Crystal & Symmetry & System & Theory & Remark & Calculated band gap [eV] & measured \\
\hline
BaSrIn4O8 & Pm & at a pressure of 8 GPa & HSE06 & - & 3.84 & - \\
Sn4SiCGe4 & P1 & at 1 GPa & GAM & doubtful: the gap is so narrow that the bands may be crossed or inverted & 0.08 & - \\
chalcopyrite silver indium selenide & - & +1% (110) biaxial strain & HSE06 & - & 0.98 & unstrained AgInSe2 (I-42d): band gap 1.24 eV (single crystal, 80 K, optical absorption edge) \\
MgLaNi & C2/m & at a pressure of 2 GPa & HSE06 & - & 0.00 & - \\
Hf2Ga3 & Cmcm & [010] axis strained uniaxially by -0.75% & PBEsol & - & 0.00 & - \\
Mo4NiGaS8 & F-43m & - & PBEsol & - & 0.00 & - \\
CdZn3O4 & P-4m2 & - & HSE06 & - & 1.81 & CdZn3O4 (alloy, P63mc): band gap 2.46 eV (film, near-band-edge luminescence) \\
ScNb2O6 & P21/c & - & r2SCAN-L & - & 0.00 & - \\